First-principles data

scandium tantalate (#4); GW (G0W0 from PBE); computed energy band gap 4.6 eV
CuAu-I-type GaAs0.5Sb0.5; HSE06 hybrid DFT; computed lowest direct band-gap energy E_dir 0.494 eV; vs experimental value: GaAs0.5Sb0.5 (alloy, F-43m): band gap 0.81 eV
Sr2HfSiO6 (#225); r2SCAN+D3(BJ)-ATM; electron effective mass m* 0.73 m_0
Co2PtNiSi4 (#6), (001) in-plane biaxial strain of -1%; DFT (PBEsol); maximum first-shell Co–neighbour separation r_max 2.824 Å; strain along the (001) plane normal 0.905 %
ordered Sn0.5Si0.5O2 (#65); CHGNet 0.3.0 (machine-learned potential); volume 10 Å3/atom
SnSSe (#156); PBE0@PBE; computed energy band gap 1.8 eV; vs experimental value: SnSSe (alloy, P-3m1): band gap 1.59 eV (nanostructure, diffuse reflectance)
Cd4P6ICl (C2), -1.6% biaxial strain in the (010) plane; GLLB-SC; electron effective mass m* 0.33 m_0
GaAlAsSb (#156); MACE-MPA-0 (machine-learned potential); volume 27 Å3/atom